Computed values

## monoclinic GeSiO4 (C2), (001) in-plane biaxial strain of +3%
DFT-PBE results
a: 5.324 angstrom
cell length b: 9.066 angstrom
c-axis length: 8.473 angstrom
ρ_calc: 2.677 g/cc
mean nearest-neighbor separation: 1.666 angstrom
shortest Ge–neighbor distance in the first coordination shell: 1.757 angstrom

## tetragonal Mn4CaRbSb4 (P4/mmm)
DFT-PBE results
a: 4.226 angstrom
c-axis length: 14.67 angstrom

## zinc-blende ZnS (F-43m), +2% uniaxial strain along [111]
DFT-PBEsol results
a: 5.378 angstrom
ρ_calc: 4.162 g/cc
mean nearest-neighbor separation: 2.325 angstrom
shortest Zn–neighbor distance in the first coordination shell: 2.325 angstrom
distance from Zn to its farthest first-shell neighbor: 2.340 angstrom
average transverse strain: -0.472 %
measured: unstrained ZnS (cubic, F-43m): density 4.08 g/cm³; unstrained ZnS (sphalerite, F-43m): a = 5.4 Å

## trigonal Al2Ni9Ge (P-3m1)
DFT-PBEsol results
a: 4.981 angstrom
c-axis length: 6.099 angstrom
ρ_calc: 8.299 g/cc
mean nearest-neighbor separation: 2.476 angstrom

## cubic pyrochlore Nb2Ca2O7
DFT-PBEsol results
a: 10.40 angstrom
ρ_calc: 4.459 g/cc
mean nearest-neighbor separation: 2.047 angstrom
shortest Ca–neighbor distance in the first coordination shell: 2.252 angstrom
distance from Ca to its farthest first-shell neighbor: 2.252 angstrom
measured: a = 10.34 Å (diffraction); Nb2Ca2O7 (P21): density 4.39 g/cm³

## Fe2CoNi (P4/mmm)
DFT-PBE results
a: 2.919 angstrom
c-axis length: 10.80 angstrom
ρ_calc: 8.275 g/cc
mean nearest-neighbor separation: 2.460 angstrom

## ZrGeO4 (I41/a)
DFT-PBE results
a: 4.913 angstrom
c-axis length: 10.68 angstrom
ρ_calc: 5.873 g/cc
mean nearest-neighbor separation: 1.862 angstrom
measured: a = 4.87, c = 10.57 Å (scheelite type)

## hexagonal CuBa (P63/mmc), (11-20) in-plane biaxial strain of +3.6%
DFT-PBE results
a: 4.599 angstrom
c-axis length: 17.25 angstrom
ρ_calc: 4.336 g/cc
mean nearest-neighbor separation: 2.963 angstrom
shortest Ba–neighbor distance in the first coordination shell: 3.333 angstrom
distance from Ba to its farthest first-shell neighbor: 3.420 angstrom
measured: unstrained CuBa (P63/mmc): a = 4.499, c = 16.25 Å